{"compound": "Mn2CuNiIn8", "space_group": "P422", "method": "MACE-MPA-0 (machine-learned potential)", "volume [Å³/atom]": 20.4}
{"compound": "tetragonal MnFeO₂", "space_group": "I4₁/amd", "method": "AM05", "net moment [μB/atom]": 2.15}
{"compound": "tetragonal PbTiO₂S", "space_group": "P4mm", "method": "GGA-PBEsol", "energy of formation [eV/atom]": -1.92}
{"compound": "corundum-type Mg₄Ta₂O₉", "method": "r²SCAN", "volume [Å³/atom]": 10.7, "lab value": "volume 10.82 Å³/atom (diffraction)"}
{"compound": "cubic ZnS", "system": "-1.6% uniaxial strain parallel to [110]", "method": "GGA-PBE", "calculated band gap [eV]": 1.96, "lab value": "unstrained ZnS (β, F-43m): band gap 3.6 eV (0 K)"}
{"compound": "trigonal NbWAl₁₀", "space_group": "P312", "method": "rVV10", "calculated band gap [eV]": 0.00}
{"compound": "monoclinic V₃Se₄", "space_group": "C2/m", "system": "AFM, alternating (010) planes", "method": "LAK", "remark": "doubtful: it includes the strain energy of another functional's geometry", "energy relative to the ferromagnetic start [meV per V atom]": -82.78}
{"compound": "NiMo", "space_group": "P-6m2", "method": "GGA-PBEsol", "remark": "doubtful", "density of states within about 0.2 eV of the Fermi level [states/eV per atom]": 0.946}
{"compound": "orthorhombic MnFeBO₄", "space_group": "Pnma", "method": "r²SCAN", "net moment [μB/atom]": 0.00}
{"compound": "Ni2SiGe", "space_group": "Pmc21", "system": "-1.5% uniaxial strain along [010]", "method": "MACE-MPA-0 (machine-learned potential)", "energy relative to the unstrained cell [meV/atom]": 0.937, "uniaxial stress, positive in tension [GPa]": -1.524}
{"compound": "cubic GaSe", "space_group": "Fm3̄m", "method": "r²SCAN", "remark": "doubtful: it includes the strain energy of another functional's geometry", "energy relative to the P63mc structure [meV/atom]": 271.5}
{"compound": "orthorhombic InCuSn₂", "space_group": "Pmma", "system": "keeping the AuCuSn₂ lattice", "method": "LAK", "density of states within about 0.2 eV of the Fermi level [states/eV per atom]": 0.371}